First-principles data

Within r2SCAN, tetragonal Ba3FNb4O14Ru [P4bm] is found to have a bulk modulus of 141 GPa. Ni2SiO4 [Pmma] was studied in r2SCAN+U, where its volume equals 9.8 Å³ per atom. In experiments on Ni2SiO4 (Pnma), the volume is 10.10 Å³/atom (298 K, diffraction). Within AFQMC on cohesion (with the RPA's size correction), tetragonal BaHgNaSb [P4/nmm] is found to have a cohesive energy by AFQMC of 2.30 eV per atom and a share of the cohesive energy that comes from correlation of 56 %. Within r2SCAN+rVV10, GaBAs2 [I-42d] is found to have a density of 5.44 g/cm³, an energy above competing phases of 105 meV/atom and a cohesive energy of 4.04 eV/atom. Within r2SCAN, orthorhombic Cu2InLaO5 [Pnma] is found to have a volume of 12.2 Å³ per atom. Within r2SCAN+rVV10, monoclinic RuSb6Y3 [P21] is found to have a volume of 27.1 Å³ per atom. Within r2SCAN, trigonal CuGa3O6 [P-31m] is found to have a volume of 10.2 Å³ per atom. orthorhombic BiNi2O6Sc [Pmc21] was studied in r2SCAN+U, where its volume equals 10.6 Å³ per atom.